Computed values

formula  symmetry  case  method  remark  result  measured
tetragonal AcF$_{6}$Li$_{2}$Rb  No. 123  -  GGA-PBEsol  without LO-TO splitting  top zone-centre optical mode 439 1/cm  -
tetragonal Br$_{2}$F$_{2}$Ti  No. 139  -  HSE  -  calculated smallest direct gap 1.82 eV  -
monoclinic Li$_{3}$MnNiO$_{5}$  No. 12  -  r2SCAN+U  -  net spin moment 0.00 μB per atom  -
trigonal CdGe$_{5}$Te$_{6}$  No. 156  -  r2SCAN+rVV10  -  volume per atom 28.2 Å^3/atom  -
tetragonal F$_{2}$HgTl$_{2}$  No. 139  -  optB86b-vdW  -  net spin moment 0.00 μB per atom  -
LiFeAlSi  F-43m  no spin  r²SCAN  -  calculated band-gap energy 0.00 eV  -
cubic CsLiMoO$_{4}$  -  -  HSE  -  calculated smallest direct gap 6.14 eV  optical gap = 4.2 eV (single crystal, optical absorption edge)
rhombohedral Na$_{2}$PPt  No. 160  -  r²SCAN  -  line resistivity at 8 nm linewidth and 300 K (square cross-section, r2SCAN) 28.4 μΩ·cm  -
LiAlSi  P4/nmm  -  anisotropic Eliashberg theory in PBEsol  -  superconducting critical temperature T$_{c}$ (anisotropic Migdal–Eliashberg) 0.2 K  -
orthorhombic AsBiK$_{2}$Sn$_{2}$  No. 26  -  HSE  -  net spin moment 0.00 μB per atom  -
rhombohedral Fe$_{6}$O$_{7}$Zn  No. 148  -  r2SCAN+U  -  calculated band-gap energy 1.70 eV  -
wurtzite-stannite Cu2CdGeS4  Pmn21  -  r²SCAN  -  hole effective mass in the heaviest direction 1.90 m_e; splitting between the top two valence bands at the VBM 0.08 eV; minimum energy separation to the next conduction band for states near the CBM 0.61 eV; smallest separation ΔE$_{min}$ to the next band for near-edge hole states 0.00 eV; heaviest directional mass among electrons and holes 1.90 m_e  -
trigonal As$_{2}$Cd$_{2}$Sr  No. 164  -  DD-RSH-CAM with spin-orbit coupling  -  calculated DD-RSH-CAM direct–fundamental gap difference E$_{g}$,dir − E$_{g}$ 0.00 eV  -
P2-CoNaO$_{2}$  No. 194  temperature: 300  r2SCAN+U  -  r2SCAN+U BTE phonon MFP at 50% thermal conductivity accumulation at 300 K 44.7 nm  -
orthorhombic AgAs$_{3}$Ca$_{3}$Na$_{2}$  No. 38  -  a calculation of effective masses (r2SCAN on HSE06's structure, without spin-orbit coupling)  -  effective hole mass m$_{h}$* along the direction of smallest mass 0.16 m_e; hole effective mass in the heaviest direction 2.12 m_e; splitting between the top two valence bands at the VBM 0.39 eV; minimum energy separation to the next conduction band for states near the CBM 0.32 eV; smallest separation ΔE$_{min}$ to the next band for near-edge hole states 0.30 eV; r2SCAN mean effective mass m* of the heavier carrier type 0.39 m_e  -
marcasite-type FeP$_{2}$  -  -  r²SCAN  -  net spin moment 0.00 μB per atom  -